Boltzmann equation in r2SCAN+U+rVV10 predicts that the calcium titanium oxide Ca2Ti3O8 (C2/m) has a coherence fraction κ_C/κ_L at room temperature (r2SCAN+U, BTE) of 12.51 %, a lattice thermal conductivity along the least conductive direction at room temperature (BTE, r2SCAN+U) of 4.75 W/mK, a lattice thermal conductivity anisotropy κ_max/κ_min at room temperature (r2SCAN+U, BTE) of 1.28, a mean phonon Γ/ω at room temperature (r2SCAN+U BTE) of 4.24 % and an orientation-averaged phonon thermal conductivity at room temperature calculated with vdW-corrected r²SCAN+U of 5.3 W/mK.

r2SCAN+rVV10 predicts that Nb2Se (C2/m) has a V/N of 18.6 Å3/atom. When it is measured, the volume is 18.51 Å³/atom (diffraction).

Boltzmann equation in the hybrid HSE06 predicts that ZnCaSi3O8 (P-1) has a fractional contribution of the wave-like channel to κ_ph at room temperature (BTE, HSE06 force constants) of 13.95 %, a κ_L,max/κ_L,min at room temperature (HSE06, BTE) of 1.60, a lowest principal lattice thermal conductivity κ_lat at room temperature with the HSE06 hybrid functional of 2.60 W/mK, a mean frequency-normalised phonon linewidth at room temperature from HSE06 Boltzmann transport of 2.60 % and a direction-averaged lattice thermal conductivity κ_lat at room temperature from the HSE06 phonon BTE of 3.33 W/mK.

TASK gives the indium sulfide InS (P6_3/mmc) a calculated difference between the minimum direct gap and the fundamental gap with the TASK functional of 0.00 eV.

PBEsol predicts that the (10-11) surface of Zr2SnN (P63/mmc) has a surface formation energy of 1.58 J m⁻².

r2SCAN gives the (100) surface plane of half-Heusler NiTiSb a surface formation energy of 1.37 J m⁻².

AMSET without the carriers' screening of phonons (r2SCAN's bands fitted to HSE06's, with spin-orbit coupling) predicts that beta-InSe (P6_3/mmc) has a hole mobility at room temperature (AMSET) of 105 cm²/Vs, a (S²σ)_max for hole doping (AMSET, T = 300 K) of 5.9 μW/(cm K²), an AMSET-predicted Seebeck coefficient α at n_h = 10¹⁹ cm⁻³ and T = 300 K of 235 μV K⁻¹, a ZT_max (p-type, T = 300 K, κ_ph assumed) of 0.16, a hole mobility μ_h at room temperature along the second-highest-mobility axis (AMSET) of 23 cm²/Vs and a hole POP scattering rate at room temperature (undoped crystal) of 51.3 per ps. Experiment gives InSe (phase not stated) a hole mobility of 5 cm²/(V s).

r2SCAN+rVV10 predicts that the (111) surface of Ba3Sn2 (P4/mbm) has a work function of 2.54 eV.

r2SCAN predicts that the (211) surface plane of manganese iron germanide Mn3FeGe2 (Amm2) has a surface formation energy of 1.19 J m⁻².

isotropic Eliashberg theory in r2SCAN predicts that the zirconium aluminum carbide Zr3AlC4 (Pm-3m) has a r2SCAN-based isotropic Migdal–Eliashberg critical temperature corrected for spin-orbit interaction where applicable of 2.9 K.

Boltzmann equation in r2SCAN+U gives cubic WNa2O4 a coherence fraction κ_C/κ_L at room temperature (r2SCAN+U, BTE) of 12.39 %, a lattice thermal conductivity anisotropy κ_max/κ_min at room temperature (r2SCAN+U, BTE) of 1.00, a lattice thermal conductivity along the least conductive direction at room temperature (BTE, r2SCAN+U) of 2.41 W/mK, a mean phonon Γ/ω at room temperature (r2SCAN+U BTE) of 3.05 % and a κ_l,avg (300 K, phonon BTE, r2SCAN+U) of 2.41 W/mK.

r2SCAN predicts that zinc-blende BePo has a mass density of 7.08 g/cm^3 and an energy relative to the most stable decomposition products of -109 meV/atom. Measurements on it find a density of 7.3 g/cm³ (sphalerite).

evGW0 from r2SCAN gives Ba2ZnWO6 (Fm-3m) a minimum direct band gap (evGW0) of 5.12 eV.

AMSET without the carriers' screening of phonons (r2SCAN's bands fitted to HSE06's, with spin-orbit coupling) predicts that the silver zinc indium telluride AgZn2InTe4 (I-42m) has a Seebeck coefficient calculated with AMSET at 600 K and an electron concentration of 10¹⁹ cm⁻³ of -133 μV K⁻¹, an electron POP scattering rate at 600 K (undoped crystal) of 38.4 per ps and a POP share of the total electron scattering rate at 600 K (pure crystal) of 93 %.

r2SCAN-L gives B20 CoSi (P213) a formation energy from the elements of -0.44 eV/atom. Experiment gives it a formation enthalpy of -24 kcal/mol (FeSi type).

r2SCAN predicts that the titanium gallium arsenide Ti10Ga3As3 (P-62m) has a V/N of 16.0 Å3/atom.

r2SCAN+rVV10 gives the (310) surface of TmPO4 (I41/amd) a surface formation energy of 1.22 J m⁻².

r2SCAN+rVV10 gives ScBiTeO6 (P-31c) a max. principal κ_L (300 K, BTE, r2SCAN) of 4.35 W/mK.

perturbation theory (r2SCAN) gives the indium iodide InI2 (Pnna) an electronic contribution to the dielectric constant as entered in AMSET of 5.0.

r2SCAN predicts that the (10-10) surface plane of AlI3O9 (P6_3) has a surface formation energy of 0.49 J m⁻².

r2SCAN predicts that Hf4NiIr (I422) has a mass density of 14.23 g/cm^3, an energy relative to the most stable decomposition products of 44 meV/atom, an energy of cohesion of 6.73 eV/atom and a D(E_F) of 1.24 per eV per atom.

r2SCAN predicts that AlGeP (R3m) has a bulk modulus K of 83 GPa.

r2SCAN gives Th6Mn23-type Fe23Lu6 a net magnetization of 1.87 μB/atom.

r2SCAN gives PuIn2Sb (P4/mmm) a calculated VBM–CBM gap of 0.00 eV.